Computed values

Task: estimate the DFT (LDA) result for PuTl3 in Pm-3m (+3% equibiaxial strain in (111)).
Answer: magnetic moment per atom 0.00 Bohr magnetons per atom

Task: estimate the r2SCAN+D4 result for CO2 in P42/mnm.
Answer: atomic volume 13.5 A^3/atom
Experiment gives CO2 (Pa-3) a volume of 14.82 Å³/atom (150 K, diffraction).

Task: estimate the hybrid DFT (HSE06) result for VCrO2 in R-3m (two-up, one-down spin sequence).
Answer: calculated bandgap energy 0.00 eV

Task: estimate the DFT-PBEsol result for SrCoMgGa2 in P4/mmm.
Answer: electronic DOS in a window of about ±0.2 eV centered on the Fermi energy 0.745 states/eV per atom